Calculated properties

r²SCAN gives YF3 (No. 63) a field gradient Vzz (Y) of 6.08 ×10²¹ V/m² and a field gradient's asymmetry (Y) of 0.24.
r²SCAN predicts that Mg4Pt2GeSi (No. 187) has a field gradient Vzz (Ge) of 16.0 ×10²¹ V/m², a field gradient's asymmetry (Ge) of 0.00, a quadrupole coupling size (Ge) of 75.9 MHz, a highest NQR line (Ge) of 12.6 MHz, a field gradient Vzz (Si) of 5.66 ×10²¹ V/m² and a field gradient's asymmetry (Si) of 0.00.
r²SCAN predicts that HfSn2 (No. 63) has a field gradient Vzz (Hf) of -2.03 ×10²¹ V/m², a field gradient's asymmetry (Hf) of 0.52, a quadrupole coupling size (Hf) of 165 MHz and a highest NQR line (Hf) of 34.4 MHz.
r²SCAN predicts that TaVSi (No. 189) has a field gradient Vzz (Ta) of 11.2 ×10²¹ V/m², a field gradient's asymmetry (Ta) of 0.39, a quadrupole coupling size (Ta) of 861 MHz, a highest NQR line (Ta) of 182 MHz, a field gradient Vzz (V) of 2.51 ×10²¹ V/m² and a field gradient's asymmetry (V) of 0.53.
r2SCAN+rVV10 predicts that PdH2S4O14 (No. 14) has a field gradient Vzz (H) of 2.58 ×10²¹ V/m², a field gradient's asymmetry (H) of 0.16, a quadrupole coupling size (H) of 0.178 MHz and a highest NQR line (H) of 0.141 MHz.
r²SCAN gives AgIn6Sn2 (C2/m) a field gradient Vzz (Ag) of -4.40 ×10²¹ V/m², a field gradient's asymmetry (Ag) of 0.77, a field gradient Vzz (Sn) of -6.74 ×10²¹ V/m² and a field gradient's asymmetry (Sn) of 0.05.
r2SCAN+rVV10 gives K2BaSrBr6 (No. 14) a field gradient Vzz (K) of -1.14 ×10²¹ V/m², a field gradient's asymmetry (K) of 0.77, a quadrupole coupling size (K) of 1.67 MHz, a highest NQR line (K) of 0.913 MHz, a field gradient Vzz (Ba) of -1.62 ×10²¹ V/m² and a field gradient's asymmetry (Ba) of 0.62.
r²SCAN gives GdFe2GeP (I4mm) a field gradient Vzz (Ge) of 9.61 ×10²¹ V/m², a field gradient's asymmetry (Ge) of 0.27, a quadrupole coupling size (Ge) of 45.5 MHz, a highest NQR line (Ge) of 7.54 MHz, a field gradient Vzz (P) of 5.39 ×10²¹ V/m² and a field gradient's asymmetry (P) of 0.17.
r2SCAN+rVV10 predicts that Ba5Ga2As6 (Pbam) has a field gradient Vzz (Ga) of 7.91 ×10²¹ V/m², a field gradient's asymmetry (Ga) of 0.14, a quadrupole coupling size (Ga) of 32.7 MHz and a highest NQR line (Ga) of 16.4 MHz.
r2SCAN+rVV10 predicts that V2O5 (Cmcm) has a field gradient Vzz (V) of 0.46 ×10²¹ V/m², a field gradient's asymmetry (V) of 0.28, a quadrupole coupling size (V) of 0.579 MHz and a highest NQR line (V) of 0.123 MHz. Experimentally, V2O5 (Pmmn) has a field gradient asymmetry of 0.04 (for V, by nuclear magnetic resonance, on a single crystal) and a quadrupole coupling of 0.805 MHz (for V, for ⁵¹V, by nuclear magnetic resonance, on a single crystal).
r²SCAN predicts that HfRh2Ag (No. 123) has a field gradient Vzz (Hf) of -4.48 ×10²¹ V/m², a field gradient's asymmetry (Hf) of 0.00, a quadrupole coupling size (Hf) of 365 MHz, a highest NQR line (Hf) of 78.2 MHz, a field gradient Vzz (Rh) of -6.49 ×10²¹ V/m² and a field gradient's asymmetry (Rh) of 0.33.
r²SCAN gives W2Mn5AlB2 (No. 127) a field gradient Vzz (W) of 14.1 ×10²¹ V/m², a field gradient's asymmetry (W) of 0.41, a field gradient Vzz (Al) of -0.58 ×10²¹ V/m², a field gradient's asymmetry (Al) of 0.00, a quadrupole coupling size (Al) of 2.05 MHz and a highest NQR line (Al) of 0.616 MHz.
r²SCAN predicts that Ni8GaGe2 (No. 12) has a field gradient Vzz (Ga) of -3.53 ×10²¹ V/m², a field gradient's asymmetry (Ga) of 0.03, a quadrupole coupling size (Ga) of 14.6 MHz, a highest NQR line (Ga) of 7.29 MHz, a field gradient Vzz (Ge) of 6.51 ×10²¹ V/m² and a field gradient's asymmetry (Ge) of 0.78.
r2SCAN+U predicts that Rb2CuV2O4(PO4)2 (No. 14) has a field gradient Vzz (Rb) of -4.10 ×10²¹ V/m², a field gradient's asymmetry (Rb) of 0.81, a quadrupole coupling size (Rb) of 13.2 MHz, a highest NQR line (Rb) of 7.30 MHz, a field gradient Vzz (Cu) of -11.2 ×10²¹ V/m² and a field gradient's asymmetry (Cu) of 0.21.
r²SCAN predicts that Na2Ca2Ta3O10 (No. 139) has a field gradient Vzz (Na) of -1.09 ×10²¹ V/m², a field gradient's asymmetry (Na) of 0.00, a quadrupole coupling size (Na) of 2.74 MHz, a highest NQR line (Na) of 1.37 MHz, a field gradient Vzz (Ca) of 0.57 ×10²¹ V/m² and a field gradient's asymmetry (Ca) of 0.00.
r2SCAN+U gives Ca2CoNb2O8 (No. 15) a field gradient Vzz (Ca) of 4.20 ×10²¹ V/m², a field gradient's asymmetry (Ca) of 0.71, a quadrupole coupling size (Ca) of 4.14 MHz, a highest NQR line (Ca) of 0.840 MHz, a field gradient Vzz (Co) of 8.48 ×10²¹ V/m² and a field gradient's asymmetry (Co) of 0.21.
r2SCAN+rVV10 predicts that C8H7CoNO5 (No. 2) has a field gradient Vzz (N) of -6.28 ×10²¹ V/m², a field gradient's asymmetry (N) of 0.45, a quadrupole coupling size (N) of 3.10 MHz, a highest NQR line (N) of 2.67 MHz, a field gradient Vzz (Co) of -9.33 ×10²¹ V/m² and a field gradient's asymmetry (Co) of 0.92.
r²SCAN gives ZrNiCu (I4mm) a field gradient Vzz (Zr) of 1.96 ×10²¹ V/m², a field gradient's asymmetry (Zr) of 0.00, a quadrupole coupling size (Zr) of 8.36 MHz, a highest NQR line (Zr) of 2.51 MHz, a field gradient Vzz (Ni) of -2.33 ×10²¹ V/m² and a field gradient's asymmetry (Ni) of 0.00.
r2SCAN+rVV10 predicts that Y4ZrSb5 (No. 87) has a field gradient Vzz (Y) of 1.17 ×10²¹ V/m², a field gradient's asymmetry (Y) of 0.35, a field gradient Vzz (Zr) of 3.58 ×10²¹ V/m², a field gradient's asymmetry (Zr) of 0.00, a quadrupole coupling size (Zr) of 15.2 MHz and a highest NQR line (Zr) of 4.57 MHz.
r²SCAN gives BaAg2SiF8 (No. 10) a field gradient Vzz (Ag) of 11.4 ×10²¹ V/m², a field gradient's asymmetry (Ag) of 0.22, a field gradient Vzz (Ba) of -16.9 ×10²¹ V/m², a field gradient's asymmetry (Ba) of 0.86, a quadrupole coupling size (Ba) of 96.6 MHz and a highest NQR line (Ba) of 53.9 MHz.
r2SCAN+rVV10 predicts that TlSbH2F8 (No. 12) has a field gradient Vzz (H) of 3.85 ×10²¹ V/m², a field gradient's asymmetry (H) of 0.01, a quadrupole coupling size (H) of 0.266 MHz and a highest NQR line (H) of 0.200 MHz.
r²SCAN predicts that Li2GdIO6 (No. 148) has a field gradient Vzz (Li) of 0.17 ×10²¹ V/m², a field gradient's asymmetry (Li) of 0.00, a quadrupole coupling size (Li) of 0.165 MHz, a highest NQR line (Li) of 0.082 MHz, a field gradient Vzz (Gd) of -18.8 ×10²¹ V/m² and a field gradient's asymmetry (Gd) of 0.00.
r2SCAN+rVV10 gives CsHI6 (No. 2) a field gradient Vzz (Cs) of 3.34 ×10²¹ V/m², a field gradient's asymmetry (Cs) of 0.78, a quadrupole coupling size (Cs) of 0.277 MHz, a highest NQR line (Cs) of 0.055 MHz, a field gradient Vzz (H) of 0.46 ×10²¹ V/m² and a field gradient's asymmetry (H) of 0.18.
r2SCAN+rVV10 gives BiMo2O7(O3) (No. 11) a field gradient Vzz (Bi) of -22.3 ×10²¹ V/m², a field gradient's asymmetry (Bi) of 0.36, a quadrupole coupling size (Bi) of 228 MHz, a highest NQR line (Bi) of 37.6 MHz, a field gradient Vzz (Mo) of -10.1 ×10²¹ V/m² and a field gradient's asymmetry (Mo) of 0.95.
r²SCAN gives Sc3PdPt2Ga3 (No. 189) a field gradient Vzz (Sc) of 2.45 ×10²¹ V/m², a field gradient's asymmetry (Sc) of 0.11, a quadrupole coupling size (Sc) of 13.0 MHz, a highest NQR line (Sc) of 2.79 MHz, a field gradient Vzz (Pd) of 5.92 ×10²¹ V/m² and a field gradient's asymmetry (Pd) of 0.00.
r²SCAN predicts that Mg2ZnAl2 (No. 15) has a field gradient Vzz (Mg) of -0.58 ×10²¹ V/m², a field gradient's asymmetry (Mg) of 0.49, a quadrupole coupling size (Mg) of 2.80 MHz, a highest NQR line (Mg) of 0.805 MHz, a field gradient Vzz (Zn) of 3.03 ×10²¹ V/m² and a field gradient's asymmetry (Zn) of 0.30.
r2SCAN+rVV10 predicts that C18H21O6P (No. 1) has a field gradient Vzz (P) of -4.53 ×10²¹ V/m² and a field gradient's asymmetry (P) of 0.62.
r2SCAN+rVV10 predicts that MgIrBr6 (No. 12) has a field gradient Vzz (Mg) of 0.34 ×10²¹ V/m², a field gradient's asymmetry (Mg) of 0.96, a quadrupole coupling size (Mg) of 1.64 MHz and a highest NQR line (Mg) of 0.436 MHz.
r²SCAN predicts that Li3Zn2SbO6 (No. 12) has a field gradient Vzz (Zn) of 1.77 ×10²¹ V/m², a field gradient's asymmetry (Zn) of 0.42, a quadrupole coupling size (Zn) of 5.21 MHz, a highest NQR line (Zn) of 1.51 MHz, a field gradient Vzz (Sb) of -1.71 ×10²¹ V/m² and a field gradient's asymmetry (Sb) of 0.79.
r²SCAN gives SrCaGaGe (No. 38) a field gradient Vzz (Ge) of -5.54 ×10²¹ V/m², a field gradient's asymmetry (Ge) of 0.29, a quadrupole coupling size (Ge) of 26.3 MHz and a highest NQR line (Ge) of 4.35 MHz.
r2SCAN+rVV10 predicts that Ba2SrGeO (No. 123) has a field gradient Vzz (Ba) of -12.2 ×10²¹ V/m², a field gradient's asymmetry (Ba) of 0.02, a quadrupole coupling size (Ba) of 69.6 MHz, a highest NQR line (Ba) of 34.8 MHz, a field gradient Vzz (Sr) of -10.4 ×10²¹ V/m² and a field gradient's asymmetry (Sr) of 0.00.
r²SCAN gives Gd2ReB6 (Pbam) a field gradient Vzz (Re) of 8.83 ×10²¹ V/m², a field gradient's asymmetry (Re) of 0.32, a quadrupole coupling size (Re) of 414 MHz and a highest NQR line (Re) of 122 MHz.